{"formula": "Hf2Au", "sg": "I4/mmm", "case": "+4.5% biaxial strain in the (001) plane", "xc": "GGA-PBE", "volume [Å3/atom]": 21, "experimental value": "unstrained Hf2Au (I4/mmm): volume = 20.19 Å³/atom (diffraction)"}
{"formula": "trigonal NaGaO2", "sg": "P3m1, #156", "case": "same cell size and shape as CuGaO2", "xc": "PBE+D3", "computed Eg (direct) [eV]": 0.333}